| formula | space group | case | theory | remark | result | expt. |
|---|---|---|---|---|---|---|
| AlB3N4 | #44 | at 2 GPa | PBE+D2 | - | calculated band gap 2.22 eV | - |
| TaCrSe4 | #65 | - | PBEsol | - | volume 21.5 A^3/atom | - |
| Na2NiO2 | Immm | +2% uniaxial strain along [100] | r2SCAN | - | volume 12.3 A^3/atom | unstrained Na2NiO2 (Cmc21): volume 11.84 Å³/atom (diffraction) |
| cubic perovskite TiBaO3 | - | - | BLYP | - | volume 13.6 A^3/atom | volume 13.14 Å³/atom (298 K, diffraction) |
| Sn2CaBaO6 | #123 | - | PBEsol | doubtful | calculated band gap 1.30 eV | - |
| Nb2SrBaO6 | #123 | +3% biaxial strain in the (100) plane | AM05 | - | DOS within ~0.2 eV of E_F 0.277 states/eV per atom | - |
| MoWAsP | #25 | +3% uniaxial strain along [010] | optB88-vdW | - | DOS within ~0.4 eV of E_F 0.499 states/eV per atom | - |
| ZnMg2O3 | #164 | - | PET-OMAD-S (machine-learned potential) | without LO-TO splitting | highest-frequency Γ mode without LO–TO splitting 608 1/cm | - |
| wurtzite BP | #186 | +1% biaxial strain in the (0001) plane | GFN1-xTB (tight binding) | doubtful | m_e* 0.58 m₀ | unstrained BP (zincblende, F-43m): electron mass 0.67 m_e (300 K) |
| SnGeTi2O8 | P3 | at 3 GPa | PBEsol | - | calculated direct band gap 3.700 eV | - |
| NbScPb2O6 | #25 | - | LDA | - | volume 13.2 A^3/atom | - |
| Ni2CoMn | #47 | - | PBEsol | - | E_f 0.00 eV/atom | - |